First-principles data

TiFe6Ge6 (P6/mmm) was studied in PET-OMat-S (machine-learned potential), where its volume equals 13.5 Å³ per atom. Experimentally, TiFe6Ge6 (P6/mmm) has a volume of 13.37 Å³/atom (diffraction).
Within PBE+U, Li2O (lithium oxide) (Pn-3m, cubic) (remark: without LO-TO splitting) is found to have a highest zone-center phonon of 719 cm⁻¹. As measured, Li2O (antifluorite, Fm-3m) has a highest zone-centre phonon of 520 cm⁻¹ (powder, Raman spectroscopy).
Sn5Ge5Si6 (Cm, monoclinic) (biaxially strained by +2.25% in the (001) plane, cell otherwise fixed) was studied in DFT (PBEsol), where its energy relative to the unstrained cell equals 10.48 meV/atom and its mean in-plane stress, positive in tension equals 2.920 GPa.
Within DFT (PBE), the cesium manganese iron sulfide Cs2MnFeS4 (Imm2, orthorhombic) (remark: not the ground state; doubtful) is found to have a density of states within about 0.2 eV of the Fermi level of 0.321 states/eV per atom and a spin polarisation near the Fermi level of 10.83 %.
Within MACE-MPA-0 (machine-learned potential), the Li-In compound LiIn3 (Pm-3m, cubic) is found to have a volume of 23.8 Å³ per atom.
the tantalum platinum nickel silicide Ta2PtNiSi2 (P2_1/m, monoclinic) was studied in MACE-MPA-0 (machine-learned potential), where its volume equals 14.3 Å³ per atom.
the sodium copper oxide NaCuO (F-43m, cubic) was studied in DFT (PBE), where its formation energy equals -0.42 eV per atom.
BiSbSeTe2 (P2_1/m, monoclinic) (biaxial ε_∥ = +1.6%, (010) plane) was studied in PBE+D3(BJ), where its lattice constant a equals 7.505 Å, its lattice constant b equals 4.225 Å, its lattice constant c equals 10.31 Å, its density equals 6.967 g/cm³, its mean distance to the nearest neighbour equals 2.902 Å and its shortest distance from Sb to its first shell of neighbours equals 2.718 Å.
the scandium gallium phosphide Sc3GaP4 (Cm, monoclinic) was studied in DFT (PBE) (remark: doubtful: it includes the strain energy of another functional's geometry), where its formation energy equals -0.80 eV per atom.
Within DFT (LDA), the Hf-Nb compound Hf4Nb3 (Imm2, orthorhombic) is found to have a density of states within about 0.2 eV of the Fermi level of 1.319 states/eV per atom.
Within DFT (LDA), ScN (P63/mmc) (+0.75% biaxial strain in the (0001) plane) (remark: doubtful: the gap is so narrow that the bands may be inverted) is found to have an electron effective mass of 0.32 electron masses.
A sheet of As4P3Br3 (-1.2% uniaxial strain along a shortest lattice vector) was studied in DFT (PBE) (remark: doubtful), where its electron affinity equals 4.43 eV.
Within PBE+D3(BJ), 2H-tungsten diselenide (P6_3/mmc, hexagonal) is found to have a calculated smallest direct gap of 1.561 eV. As measured, it has a smallest direct gap of 1.62 eV (spectroscopic ellipsometry).
Within DFT (PBEsol), CdP4 (P21/c) is found to have a calculated band gap of 0.18 eV. Experiment gives it an optical gap of 1.0 eV (monoclinic, polycrystal, 300 K, optical absorption edge).
Within SevenNet-0 (machine-learned potential), the W-Ta-Fe compound W3TaFe8 (P3m1, trigonal) is found to have a volume of 12.4 Å³ per atom.
the tungsten molybdenum oxide WMoO6 (P2_1, monoclinic) was studied in DFT (r2SCAN) (remark: doubtful: it includes the strain energy of another functional's geometry), where its formation energy equals -2.21 eV per atom.
the indium scandium aluminum nitride In2ScAlN4 (R3m, rhombohedral) was studied in SevenNet-0 (machine-learned potential), where its volume equals 11.6 Å³ per atom.
Within DFT (PBEsol), CoPtPd2Si4 (Pm) is found to have a density of states within about 0.2 eV of the Fermi level of 0.277 states/eV per atom.
Within HSE06@PBE, cadmium gallate spinel (remark: doubtful: the k-points may have missed a band edge, or a crossing of bands) is found to have a calculated band gap of 3.04 eV. Experiment gives it a band gap of 3.5 eV (powder, diffuse reflectance).
the indium gallium aluminum arsenide InGaAlAs3 (P3m1, trigonal) (biaxial ε_∥ = -1.5%, (0001) plane) was studied in B3LYP, where its calculated band gap equals 1.01 eV.
Within SevenNet-0 (machine-learned potential), the scandium bismuth iron oxide ScBi2FeO6 (R3, rhombohedral) is found to have a bulk modulus of 79 GPa.
A two-dimensional (2D) nanosheet of Ti4S4Te3Se was studied in HSEsol (remark: doubtful), where its ionization energy equals 4.80 eV.
PbCl2-type strontium fluoride was studied in PBE0@PBE, where its calculated smallest direct gap equals 9.892 eV.
Within WC, the titanium cobalt phosphide Ti2Co12P7 (P-6, hexagonal) is found to have a calculated band gap of 0.00 eV.